When InCuPdTi (F-43m, No. 216) is calculated with DFT-HSE06 (remark: without LO-TO splitting), the highest-frequency Γ mode without LO–TO splitting is 209 1/cm.
We ran DFT-r2SCAN on B<sub>3</sub>NP<sub>2</sub> (Imm2, No. 44) (+1.2% strain applied along the [001] axis) (remark: without LO-TO splitting) and found that its highest-frequency Γ mode without LO–TO splitting is 950 1/cm.
When Ni<sub>2</sub>W (Cmcm, No. 63) is calculated with SevenNet-0 (machine-learned potential), the G<sub>VRH</sub> is 59.36 GPa, the isotropic Young's modulus in the Voigt–Reuss–Hill (VRH) scheme is 165.4 GPa, the ν<sub>VRH</sub> is 0.393, the longitudinal acoustic velocity (polycrystalline average) is 5.004 km/s, the polycrystalline transverse sound velocity is 2.102 km/s and the elastic-constant Debye temperature T<sub>D</sub> is 305.7 K.
We ran DFT-r2SCAN on CuSr<sub>2</sub>O<sub>4</sub> (I4/mmm, No. 139) (pressure: 4 GPa) and found that its near-Fermi-level density of states (DOS, window half-width ≈ 0.2 eV) is 0.269 states/eV per atom.
We ran DFT-r2SCAN on Ga<sub>2</sub>NbMg (P4/mmm, No. 123) (remark: without LO-TO splitting) and found that its highest-frequency Γ mode without LO–TO splitting is 319 1/cm.
We ran HSE06+BSE on CdMg<sub>5</sub>O<sub>6</sub> (P-3m1, No. 164) and found that its binding energy of the lowest zero-momentum exciton is 0.604 eV and its index of refraction n at a wavelength of 589 nm accounting for electron-hole attraction is 1.948.
We ran SCAN on GaPt<sub>5</sub>P (P4/mmm, No. 123) and found that its near-Fermi-level density of states (DOS, window half-width ≈ 0.2 eV) is 0.165 states/eV per atom.
When Nb<sub>3</sub>Ta<sub>3</sub>As<sub>3</sub>Sb<sub>2</sub>P (C2, No. 5) (pressure: 4 GPa) is calculated with DFT-r2SCAN, the lowest optical-branch frequency at the BZ center (negative for an imaginary mode) is 85.35 1/cm.
When ThK<sub>2</sub>I<sub>6</sub> (P-31m, No. 162) is calculated with HSE06+D3(BJ), the m<sub>h</sub>* (harmonic average over directions) is 0.819 m_0, the G<sub>VRH</sub> is 3.68 GPa, the isotropic Young's modulus in the Voigt–Reuss–Hill (VRH) scheme is 9.83 GPa, the elastic constant C<sub>11</sub> is 16.68 GPa, the elastic constant C<sub>12</sub> is 7.73 GPa and the elastic constant C<sub>13</sub> is 5.74 GPa.
When BeZn3O4 (P-4m2) is calculated with DFT-PBEsol, the elastic-constant Debye temperature T<sub>D</sub> is 486.1 K.
When K<sub>2</sub>RbNaOI<sub>2</sub> (I4mm, No. 107) is calculated with r2SCAN+D3(BJ) (remark: without LO-TO splitting), the highest-frequency Γ mode without LO–TO splitting is 356 1/cm.
When Zn<sub>3</sub>Cd<sub>3</sub>O<sub>2</sub>Te<sub>4</sub> (Cm, No. 8) is calculated with DFT-r2SCAN, the formation energy is -0.6 eV per atom.
When Cu<sub>3</sub>SeF<sub>2</sub> (Immm, No. 71) is calculated with HISS, the theoretical band-gap energy is 0.0 eV.
We ran r2SCAN+D3(BJ) on 3R-NbS2 (R3m) (remark: without LO-TO splitting) and found that its highest-frequency Γ mode without LO–TO splitting is 392 1/cm. Experiment gives NbS2 (R3m) a highest zone-centre phonon of 450 cm⁻¹ (3-layer polytype, Raman spectroscopy).
When Cu<sub>2</sub>SiS<sub>2</sub>Te (Imm2, No. 44) (pressure: 4 GPa) is calculated with DFT-r2SCAN, the unit cell dimension a is 3.828 Å, the cell parameter along the b axis is 11.06 Å, the lattice parameter c is 5.436 Å, the volumetric mass density is 5.004 g cm⁻³, the avg. NN distance r<sub>NN</sub> is 2.229 Å and the shortest S–neighbor distance in the first coordination shell is 2.110 Å.
When Zn<sub>3</sub>CaBa<sub>2</sub>O<sub>3</sub>S<sub>3</sub> (R3, No. 146) (-4.5% (0001) biaxial strain) is calculated with DFT-HSE06, the theoretical band-gap energy is 4.0 eV.
When HgCd2STe2 (Cm) is calculated with DFT-PBEsol, the average volume per atom is 31 A^3/atom.
When Cd<sub>4</sub>K<sub>2</sub>Cs<sub>2</sub>AsP<sub>3</sub> (Cm, No. 8) is calculated with DFT-HSE06 (remark: without LO-TO splitting), the highest-frequency Γ mode without LO–TO splitting is 297 1/cm.
We ran r2SCAN+SOC on AgMg<sub>3</sub>Ca<sub>2</sub> (R-3m, No. 166) (remark: doubtful) and found that its near-Fermi-level density of states (DOS, window half-width ≈ 0.2 eV) is 0.619 states/eV per atom.
We ran PET-MAD-S 1.6 (machine-learned potential) on Zn2PtAg (P4/mmm) and found that its formation energy is -0.4 eV per atom.
We ran DFT-HSE06 on Cr<sub>3</sub>VB<sub>2</sub> (Fmm2, No. 42) (+0.8% strain applied along the [001] axis) (remark: without LO-TO splitting) and found that its highest-frequency Γ mode without LO–TO splitting is 710 1/cm.
When wurtzite zinc telluride (P6<sub>3</sub>mc, No. 186) (+1% (11-20) biaxial strain) is calculated with DFT-r2SCAN, the lowest optical-branch frequency at the BZ center (negative for an imaginary mode) is 43.50 1/cm.
When half-Heusler PtTiGe (F-43m, No. 216) (-1% strain applied along the [001] axis) is calculated with SOGGA11, the elastic strain energy is 0.869 meV per atom and the tension-positive uniaxial stress is -1.423 GPa.
We ran DFT-PBEsol on W<sub>3</sub>Ta<sub>2</sub>Ti (P-3m1, No. 164) and found that its ρ<sub>0λ</sub> within the basal plane is 5.935 10⁻¹⁶ Ω m², its ρ<sub>0λ</sub> along c is 7.607 10⁻¹⁶ Ω m², its ν<sub>VRH</sub> is 0.358, its longitudinal acoustic velocity (polycrystalline average) is 4.595 km/s, its polycrystalline transverse sound velocity is 2.163 km/s and its elastic-constant Debye temperature T<sub>D</sub> is 286.3 K.
We ran DFT-PBEsol on cubic zirconium nitride and found that its electron-phonon mass enhancement parameter λ is 0.689 and its 300 K electron mean free path is 6.046 nm. In experiments on it, the electron–phonon coupling constant is 0.6266 (by McMillan's formula).
When HfNb2N (P4/nmm) (+3% biaxial strain in the (001) plane, other dimensions held) is calculated with DFT-HSE06 (remark: doubtful: the average over energy may be far from the value at the Fermi level itself, and can even change the other way), the near-Fermi-level density of states (DOS, window half-width ≈ 0.2 eV) is 0.597 states/eV per atom.
We ran evGW@r2SCAN on SnSSe (P2<sub>1</sub>/m, No. 11) and found that its theoretical band-gap energy is 1.8 eV. In the lab, SnSSe (alloy, P-3m1) shows a band gap of 1.59 eV (nanostructure, diffuse reflectance).
We ran rVV10 on PdPtTe<sub>4</sub> (P2<sub>1</sub>/c, No. 14) and found that its average volume per atom is 26 A^3/atom.
When zinc-blende copper(I) iodide (pressure: 0.5 GPa) is calculated with GW (G0W0 from PBE), the theoretical band-gap energy is 2.2 eV. In the lab, CuI (F-43m) at ambient pressure shows a band gap of 2.94 eV (300 K, direct).
When CaMgBa<sub>2</sub>Se<sub>4</sub> (P2/m, No. 10) is calculated with HISS, the theoretical lowest direct band-gap energy E<sub>dir</sub> is 3.014 eV.
When ordered ZnSe<sub>0.4</sub>Te<sub>0.6</sub> (R3m, No. 160) is calculated with DFT-HSE06, the theoretical band-gap energy is 1.5 eV.
We ran vdW-DF2 on MgCdO2 (R-3m) and found that its theoretical band-gap energy is 1.2 eV.